As measured, unstrained Ta2O5 (Amm2) has a band gap of 4.0 eV (powder, diffuse reflectance).
Q: What does GLLB-SC give for Ta2O5 [Cmmm] (+1.6% uniaxial strain along [100], other dimensions held)?
A: The calculated direct gap E_g,dir is 4.964 eV.